r2SCAN+D3(BJ) run on trigonal Sn3S2Te4 in P3m1, No. 156 finished: volume = 29.2 Å³/atom
DFT (PBEsol) run on tetragonal In2S2Se in I41md, No. 109 (remark: doubtful) finished: hole mass (harmonic mean over directions) = 0.724 m_e
HSE06 hybrid DFT run on tetragonal Fe5Pt4Ni in P4/mmm, No. 123 finished: formation energy = -0.47 eV/atom
r2SCAN meta-GGA run on orthorhombic ZnTe in Pnma, No. 62, at 1 GPa finished: longest distance from Te to its first shell of neighbours = 2.600 Å, change in volume = -7.071 %
r2SCAN+D3(BJ) run on orthorhombic Co2S in Cmcm, No. 63, at 8 GPa finished: volume = 12.3 Å³/atom
HSE06 hybrid DFT run on tetragonal CaMoO4 in P4/nbm, No. 125 finished: onset of strong absorption (10 per μm) = 5.366 eV, reflectance at 589 nm = 11.78 %, refractive index at 589 nm = 2.045, extinction coefficient at 589 nm = 0.000, refractive index at 193 nm = 2.427; vs observed: CaMoO4 (powellite, tetragonal, I41/a): refractive index 1.974 (at 589 nm)
r2SCAN meta-GGA run on tetragonal LaNbO4 in I41/amd, No. 141 (remark: doubtful) finished: hole mass (harmonic mean over directions) = 1.740 m_e
r2SCAN+D3(BJ) run on triclinic C8H10N2O6 in P1, No. 1, at 3 GPa (remark: doubtful) finished: mean electron effective mass = 3.68 m_e
DFT (PBEsol) run on tetragonal MgZrRuRh in P-42m, No. 111 finished: formation energy = -0.52 eV/atom
DFT (PBEsol) run on cubic FeCo2Ga in Fm-3m, No. 225 finished: lattice constant a = 5.660 Å, density = 8.918 g/cm³, mean distance to the nearest neighbour = 2.451 Å, shortest distance from Fe to its first shell of neighbours = 2.451 Å, longest distance from Fe to its first shell of neighbours = 2.451 Å; vs observed: a = 5.737 Å
WC run on monoclinic Mg2Cu4SiGeS6Se2 in Cm, No. 8 finished: mean electron effective mass = 0.20 m_e
TPSS run on cubic TiAl3 in Fm-3m, No. 225 finished: density of states within about 0.2 eV of the Fermi level = 1.023 states/eV per atom, mean Fermi velocity = 3.181 10⁵ m/s